crystal	symmetry	case	functional	remark	result	experiment
Pb6SeTe5	C2/m	+2.4% biaxial strain in the (100) plane, other dimensions held	GFN1-xTB (tight binding)	-	strain energy 20.24 meV per atom; mean in-plane stress (negative in compression) 4.404 GPa	-
Sn$_4$C$_3$Ge	#156	-	DFT (LDA)	-	E$_{form}$ 0.8 eV/atom	-
AlGaCu$_2$O$_4$	#164	-	MACE-MPA-0 (machine-learned potential)	-	second-order elastic constant C$_{44}$ 35.17 GPa; Voigt-Reuss-Hill Poisson ratio ν$_{VRH}$ 0.314; longitudinal acoustic velocity (polycrystalline average) 6.563 km/s; polycrystalline transverse sound velocity 3.418 km/s; θ$_D$ from elastic constants 514.1 K	-
AlGaN$_2$	#156	uniaxial strain ε = -1.5% along [0001]	PET-OMat-S (machine-learned potential)	-	atomic volume 11 Å^3/atom	-
Cr$_2$CsP$_2$	#139	-	PET-OMat-S (machine-learned potential)	-	minimum optical phonon frequency ω$_{min}$ at the Γ point (imaginary modes negative) 56.41 cm-1	-
SnHf$_2$SiO$_8$	#119	-	GW (G₀W₀@PBE)	-	calculated direct gap E$_g$,dir 5.177 eV	-
AlGaLu$_2$O$_6$	#8	-	DFT-PBEsol	doubtful	direction-averaged hole mass m$_h$ (harmonic mean) 1.842 m_0	-
Hf3CN2	P6322	+2.4% biaxial strain in the (0001) plane	revPBE	-	electronic DOS in a window of about ±0.4 eV centered on the Fermi energy 0.294 states/eV per atom	-
Zn$_5$Mg$_3$O$_8$	#44	+1.5% isotropic strain within the (010) plane	CHGNet 0.3.0+D3(BJ) (machine-learned potential)	-	strain energy 2.756 meV per atom; mean in-plane stress (negative in compression) 2.356 GPa	-
Al$_9$HfTaTi	#42	-	PET-OMat-S (machine-learned potential)	-	atomic volume 16 Å^3/atom	-
Al$_4$GaScN$_6$	#8	-	PET-OMat-S (machine-learned potential)	-	incompressibility 177 GPa	-
GaInZn$_3$O$_6$	#160	-	DFT-PBEsol	-	direction-averaged hole mass m$_h$ (harmonic mean) 0.459 m_0	-
rhombohedral NiLiO$_2$	-	-	SCAN	-	calculated band gap 0.0 eV	band gap = 0.4 eV (powder)
L10 ZnPt	-	-	RPBE	-	second-order elastic constant C$_{13}$ 135.7 GPa; second-order elastic constant C$_{33}$ 195.3 GPa; second-order elastic constant C$_{44}$ 72.82 GPa; Voigt-Reuss-Hill Poisson ratio ν$_{VRH}$ 0.333; longitudinal acoustic velocity (polycrystalline average) 4.084 km/s; polycrystalline transverse sound velocity 2.044 km/s	-
rock-salt InN	Fm-3m	on the lattice of ScN	DFT-PBE	without LO-TO splitting	highest optical phonon frequency at Γ 374 cm-1	InN (F-43m): highest zone-centre phonon = 457 cm⁻¹ (film, Raman scattering)
NbLaO$_4$	#115	-	DFT-PBEsol	-	direction-averaged hole mass m$_h$ (harmonic mean) 8.442 m_0	-
TcN	#221	P = 1.5 GPa	DFT-PBEsol	-	calculated band gap 0.0 eV	-
one-dimensional long-period superstructure Cu$_3$Pd	#123	applied [001]–[100] shear of +3.6%	DFT-PBEsol	-	⟨d$_{NN}$⟩ 2.533 Å; minimum first-shell coordination distance d$_{min}$ of Cu 2.523 Å; longest Cu–neighbour distance in the first coordination sphere 2.638 Å	-
ZrSeTe	-	sheet, +1% biaxial strain in its plane	PW91	-	WF 4.9 eV	-
Cd$_4$NaP$_3$	#166	-	PET-OMat-S (machine-learned potential)	without LO-TO splitting	highest optical phonon frequency at Γ 259 cm-1	-
ferroelectric orthorhombic HfO$_2$	-	-	PBE+U	-	calculated direct gap E$_g$,dir 4.543 eV	HfO2 (phase not stated): smallest direct gap = 5.9 eV
Ni$_3$Co$_4$Cu	#115	-	DFT-PBEsol	-	mass per unit volume 9.401 g/cm^3; ⟨d$_{NN}$⟩ 2.431 Å; unit-cell parameter a 3.485 Å; cell parameter along the c axis 6.913 Å; average Cu-site bond length (12 nearest neighbors) 2.479 Å	-
Al$_6$CoPt$_5$	#65	-	DFT-PBEsol	-	magnetic moment per atom 0.1 Bohr magnetons per atom	-
AlInB$_2$N$_4$	#6	-	DFT (r2SCAN)	-	electron effective mass m* 0.37 m_0	-
TiSi	#65	uniaxial strain ε = +2% along [001]	SCAN	-	electronic DOS in a window of about ±0.2 eV centered on the Fermi energy 0.499 states/eV per atom; ⟨v$_F$⟩ 5.051 10⁵ m/s	-
FeKTe$_2$	#15	-	DFT-PBE	-	atomic volume 34 Å^3/atom	-
CaCN$_2$	#166	uniaxial strain ∥ [11$\bar{2}$0]: +2.4%, transverse dimensions constant	DFT-PBE	without LO-TO splitting	highest optical phonon frequency at Γ 2036 cm-1	unstrained CaCN2 (R-3m): highest zone-centre phonon = 2031 cm⁻¹ (powder, IR absorption)
InNaO$_2$	#99	-	DFT-PBEsol	-	atomic volume 14 Å^3/atom	-
HfTiN	Pmn21	-	DFT-PBEsol	-	E$_{form}$ -1.4 eV/atom	-
Hg2Cd2S3Se	P3m1	-1.5% biaxial strain in the (11-20) plane	DFT-PBEsol	-	strain energy 2.743 meV per atom; mean in-plane stress (negative in compression) -1.055 GPa	-
Li$_2$P$_2$Te$_3$S$_3$	#8	-	DFT-PBE	doubtful	direction-averaged hole mass m$_h$ (harmonic mean) 0.709 m_0	-
WF$_3$	#167	-	CHGNet 0.3.0 (machine-learned potential)	doubtful: it relaxed to a cell whose proportions differ from the given one's by over 8%	atomic volume 17 Å^3/atom	-